Computed values

Calculations on a (010)-oriented surface of orthorhombic Ag2GeS3 (Cmc2_1, No. 36) (10.6 Å thick) with HSE06@PBE yield an electron affinity of 4.44 eV.

Calculations on trigonal InBP2 (P3m1, No. 156) with GGA-PBE yield a lattice constant a of 3.653 Å and a lattice constant c of 6.357 Å.

With PET-OMAD-S (machine-learned potential), we obtain for rhombohedral LaRbCl4 (R-3m, No. 166) a volume of 31.0 Å³ per atom.

Calculations on substitutional Cl on the S site (site 3 of 5) in rhombohedral ordered Hg0.2Zn0.8S (R3m, No. 160) (6.67% Cl doping) with GGA-PBEsol yield a lattice constant a of 3.859 Å, a lattice constant c of 48.39 Å, a mean distance from the doped site to its 4 nearest neighbours of 2.593 Å and a change in volume per atom of 2.052 %.

Calculations on monoclinic ordered ZrSi0.5Ge0.5 (P2_1/m, No. 11) with GGA-PBE yield a lattice constant a of 5.364 Å, a lattice constant b of 3.858 Å, a lattice constant c of 7.080 Å and a β of the conventional cell of 90.24 °.

Calculations on the (100) surface of Zn2NCl (Pna21) (9.1 Å film) with HSE06 yield an electron affinity of 3.38 eV.

Calculations on rhombohedral ordered In0.5Ga0.5S0.5Se0.5 (R3m, No. 160) with SevenNet-0+D3(BJ) (machine-learned potential) yield a shear modulus (Hill average) of 15.20 GPa, a Young's modulus (Hill average) of 39.34 GPa, an elastic constant C11 of 79.56 GPa, an elastic constant C12 of 29.23 GPa, an elastic constant C13 of 10.33 GPa and an elastic constant C33 of 45.57 GPa.

With GGA-PBE, we obtain for substitutional As on the Si site in orthorhombic PtSi (Pnma, No. 62) (1 out of 16) a substitution energy of 1.13 eV.

With GGA-PBEsol, we obtain for monoclinic Cu3InO2 (P2, No. 3) a calculated gap between filled and empty levels of 0.000 eV.

With GGA-PBE, we obtain for Ni2Al3In3 (P2/m) a volume of 18.2 Å³ per atom.

Calculations on Sn3SiGe4 (P-43m) with LDA yield a density of states within about 0.4 eV of the Fermi level of 0.055 states/eV per atom.

With MACE-MPA-0 (machine-learned potential), we obtain for a (001)-oriented surface of monoclinic SnHfO4 (P2_1/c, No. 14) (8.1 Å thick) a surface energy of 1.36 J/m².

With optB88-vdW, we obtain for monoclinic WNbS4 (Pm, No. 6) a density of states within about 0.2 eV of the Fermi level of 0.453 states/eV per atom.

Calculations on trigonal NbSSe (P-3m1, No. 164) with optB88-vdW yield a density of states within about 0.2 eV of the Fermi level of 0.902 states/eV per atom.

Calculations on a (001)-oriented surface of monoclinic NbYO4 (P2_1, No. 4) (15.8 Å thick) with GGA-PBE (remark: doubtful: it includes the strain energy of another functional's geometry) yield a surface energy of 1.68 J/m².

With GGA-PBE, we obtain for trigonal Al3PAs2 (P3m1, No. 156) a calculated smallest direct gap of 1.999 eV.

As measured, PbCsF3 (Pm-3m) has a volume of 22.12 Å³/atom (diffraction). Calculations on orthorhombic PbCsF3 (Amm2, No. 38) with PET-MAD-S 1.6 (machine-learned potential) yield a volume of 22.3 Å³ per atom.

Calculations on a (100)-oriented surface of orthorhombic ordered Sn0.5Si0.5O2 (Pmn2_1, No. 31) (7.4 Å thick) with GGA-PBEsol yield a mean distance to the nearest neighbour of 1.825 Å, a distance between the film's outermost nuclei of 6.684 Å and a shortest distance between two atoms of 1.635 Å.

With GGA-PBEsol, we obtain for a (110)-oriented surface of orthorhombic NiCoB (Fmmm, No. 69) (7.1 Å thick) a work function of 4.85 eV.

With HSE06@PBE, we obtain for a (110)-oriented surface of tetragonal ordered Sn0.5Ge0.5O2 (I4_1md, No. 109) (9.4 Å thick) a calculated band gap of 3.06 eV.

Calculations on a (11-20)-oriented surface of trigonal PbSbAsO6 (P312, No. 149) (10.3 Å thick) with GGA-PBEsol yield a calculated band gap of 2.48 eV.

Experiment gives LaC2 (I4/mmm) a = 3.935, c = 6.571 Å (α, tetragonal CaC2 type) and a density of 5.35 g/cm³ (293 K). Calculations on tetragonal LaC2 with GGA-PBEsol yield a lattice constant a of 3.891 Å, a lattice constant c of 6.528 Å, a density of 5.476 g/cm³, a mean distance to the nearest neighbour of 1.736 Å and a shortest distance between two atoms of 1.297 Å.

Calculations on CrGe2SeS2 (Immm) with r²SCAN yield an energy of formation of -0.33 eV per atom.

Calculations on tetragonal AlLi2BS4 (I-4, No. 82) with GGA-PBEsol yield a hole mass (harmonic mean over directions) of 0.562 m_e and a highest zone-centre vibration of the computed cell of 654.1 cm⁻¹.

Calculations on a freestanding sheet of 4Ha-NbSe2 (N = 4 layers) with PBE+D3(BJ) yield a cleavage energy of 0.69 J/m².

With rev-vdW-DF2, we obtain for WMoTe4 (P-6m2) a bulk modulus of 40 GPa.

Calculations on substitutional Zn on the Li site in rhombohedral ordered Na0.5Li0.5NO3 (R-3, No. 148) (1 out of 4) with GGA-PBE yield a calculated widest gap near the Fermi level of 2.650 eV and a calculated gap between filled and empty levels of 0.019 eV.

In experiments on SnZnO3 (R-3), a = 5.284, c = 14.091 Å (powder, X-ray diffraction). Calculations on ilmenite-type SnZnO3 with GGA-PBEsol yield a lattice constant a of 5.311 Å, a lattice constant c of 14.03 Å, a density of 6.745 g/cm³, a mean distance to the nearest neighbour of 2.030 Å and a shortest distance between two atoms of 2.026 Å.

Calculations on fcc Au with PW91 (remark: doubtful) yield a density of states within about 0.4 eV of the Fermi level of 0.229 states/eV per atom.

With PET-OMAD-S (machine-learned potential), we obtain for Sr substituting for La in orthorhombic LaScO3 (Pnma) (1 in 8) a substitution energy of 0.04 eV.

With r²SCAN, we obtain for the (11-20) surface of IrCu (R-3m) (8.0 Å film) a density of states within about 0.2 eV of the Fermi level of 1.144 states/eV per atom.

Calculations on IrCo2Ag (Pmmm) with GGA-PBEsol yield a volume of 13.1 Å³ per atom.